Calculated properties

## NiAs-type SnPt (P6₃/mmc, No. 194)
hybrid DFT (HSE06) results
atomic volume: 20.2 Å³/atom
experiment: volume 19.81 Å³/atom (diffraction)

## calcium indate (P2₁/m, No. 11)
DFT (r2SCAN) results
atomic volume: 14.1 Å³/atom

## AgPd₄Y (F-43m, No. 216)
DFT (r2SCAN) results
atomic volume: 17.5 Å³/atom

## Zr₂HfN (Immm, No. 71)
PET-MAD-S 1.6 (machine-learned potential) results
atomic volume: 18.2 Å³/atom

## barium hexafluorotitanate (Cmme, No. 67)
hybrid DFT (HSE06) results
atomic volume: 14.0 Å³/atom

## Ga₃Sc₅N₈ (Pmmm, No. 47)
r2SCAN0 results
atomic volume: 10.6 Å³/atom

## Ga₂TaTi₃C₂ (P3m1, No. 156)
hybrid DFT (HSE06) results
atomic volume: 13.6 Å³/atom

## Nb₂Se (P4/nmm, No. 129)
HSE06+D3(BJ) results
atomic volume: 17.2 Å³/atom
experiment: Nb2Se (C2/m): volume 18.51 Å³/atom (diffraction)